Computed values

With PET-OMAD-S (machine-learned potential), we obtain for monoclinic ReMoO6 in P2_1/m (+2.25% shear strain between [001] and [010]) (remark: doubtful) an elastic strain energy of 4.250 meV per atom and a shear stress σs of 4.523 GPa.
Calculations on Ca2BiTaO6 in Pmm2 with GGA-PBE (remark: doubtful: it includes the strain energy of another functional's geometry) yield a formation enthalpy of -2.40 eV atom⁻¹.
Calculations on tetragonal Ru2NiSi6 in I4/mmm with GGA-PBE yield a mean density of states in a window of roughly ±0.2 eV centred on EF of 0.447 states/eV per atom.
Calculations on HfTa2TiSi4 in Pmmm (at 5 GPa) with GGA-PBEsol yield a volume per atom of 15.0 Å³/atom.
Calculations on orthorhombic CaAl2HfO6 in Imm2 (at 3 GPa) with mBJ yield a calculated bandgap energy of 5.74 eV.
Calculations on trigonal Mg6S4TeSe in P3 with GGA-PBEsol yield a calculated bandgap energy of 2.61 eV.
Calculations on tetragonal HgCd4S4Se in I-4m2 with PET-OMAD-S (machine-learned potential) (remark: without LO-TO splitting) yield a maximum zone-center phonon frequency (no LO-TO splitting) of 279 cm⁻¹.
With rigid-ion Morse (force field), we obtain for orthorhombic Zr3GeO8 in Pmmm (+3% uniaxial strain along [010]) a volume per atom of 12.2 Å³/atom. In the lab, unstrained Zr3GeO8 (I-42m) shows a volume of 10.91 Å³/atom (diffraction).
With LDA, we obtain for cubic Mg3ZnO4 in Pm-3m (+1% biaxial strain in the (001) plane) a volume per atom of 9.5 Å³/atom.
With MACE-MPA-0 (machine-learned potential), we obtain for trigonal Al2InN3 in P-3m1 a volume per atom of 10.0 Å³/atom.
Calculations on scheelite-type AgTcO4 (+1% uniaxial strain along [001]) with GGA-PBE (remark: doubtful) yield a reciprocal of the direction-averaged inverse hole effective mass of 2.356 m_e.
Calculations on rhodochrosite (MnCO3) in R-3c (-1% biaxial strain in the (0001) plane) with PET-OMat-S (machine-learned potential) yield a volume per atom of 10.7 Å³/atom. In experiments on unstrained MnCO3 (R-3c), the volume is 10.32 Å³/atom (diffraction).